Computed values

DFT-PBE run on high-temperature clinopyroxene LiCrSi2O6, neutral V(Si), 40-site supercell finished: calculated largest E_g near the Fermi energy = 0.442 eV, calculated energy of the lowest unoccupied state relative to the highest occupied state = 0.129 eV
DFT-HSE06 run on LaLuO3 (lanthanum lutetium oxide) in No. 62 finished: calculated largest E_g near the Fermi energy = 6.402 eV, calculated energy of the lowest unoccupied state relative to the highest occupied state = 6.402 eV; vs observed: optical gap = 5.6 eV (perovskite)
DFT-HSE06 run on InGaPAs in No. 8, Hf(In) (next to 3 As and 1 P), 12.5% Hf doping (remark: doubtful: the moment doesn't fit the electron count, so bands are partly filled on this k-mesh) finished: calculated largest E_g near the Fermi energy = 1.545 eV, calculated energy of the lowest unoccupied state relative to the highest occupied state = 0.000 eV, total spin moment m_s of the cell = 0.500 Bohr magnetons, maximum atom-resolved spin moment = 0.163 Bohr magnetons
PBE+D3(BJ) run on 2H-WS2, Sb(S), +2.4% (0001) epitaxial strain, dopant fraction 1/16 (remark: doubtful: the moment doesn't fit the electron count, so bands are partly filled on this k-mesh) finished: calculated largest E_g near the Fermi energy = 0.491 eV, calculated energy of the lowest unoccupied state relative to the highest occupied state = 0.000 eV; vs observed: WS2 (layered van der Waals crystal, P63/mmc): band gap = 1.4 eV (300 K, ionic liquid-gated ambipolar transistor transfer curves)
DFT-PBEsol run on Ba2TiSnO6 (barium titanium tin oxide) in No. 225, Ga(Sn), 1-in-4 replacement finished: calculated largest E_g near the Fermi energy = 3.006 eV, calculated energy of the lowest unoccupied state relative to the highest occupied state = 0.000 eV
PBEsol0 run on Ca2SrMgSi2 (calcium strontium magnesium silicide) in No. 14 finished: calculated largest E_g near the Fermi energy = 1.215 eV, calculated energy of the lowest unoccupied state relative to the highest occupied state = 1.215 eV
HSEsol run on K2PdCl6 (potassium palladium chloride) in No. 225, O(Cl), 1-in-24 replacement (remark: doubtful) finished: calculated largest E_g near the Fermi energy = 2.046 eV, total spin moment m_s of the cell = 1 Bohr magnetons, maximum atom-resolved spin moment = 0.799 Bohr magnetons
HSE06@PBE run on Zn6S5Te in No. 156, Sb(Zn) (site 2 of 6), 1-in-18 replacement finished: calculated largest E_g near the Fermi energy = 1.018 eV, calculated energy of the lowest unoccupied state relative to the highest occupied state = 1.018 eV, total spin moment m_s of the cell = 1 Bohr magnetons, maximum atom-resolved spin moment = 0.261 Bohr magnetons
DFT-PBEsol run on pyrochlore Y2Mn2O7 finished: calculated largest E_g near the Fermi energy = 1.171 eV, calculated energy of the lowest unoccupied state relative to the highest occupied state = 1.171 eV
DFT-r2SCAN run on Te11Se in No. 1, neutral V(Te) (site 4 of 6), 36-site supercell finished: calculated largest E_g near the Fermi energy = 0.223 eV, calculated energy of the lowest unoccupied state relative to the highest occupied state = 0.000 eV
HSE06@PBE run on ordered ZnS0.5Se0.5 in No. 115, neutral Zn(Se), 32-site supercell finished: calculated largest E_g near the Fermi energy = 1.927 eV, calculated energy of the lowest unoccupied state relative to the highest occupied state = 1.927 eV
DFT-PBE run on ordered Mg0.375Zn0.625Te in No. 25, neutral V(Zn) (site 1 of 3), 32-site supercell finished: calculated largest E_g near the Fermi energy = 1.488 eV, calculated energy of the lowest unoccupied state relative to the highest occupied state = 0.000 eV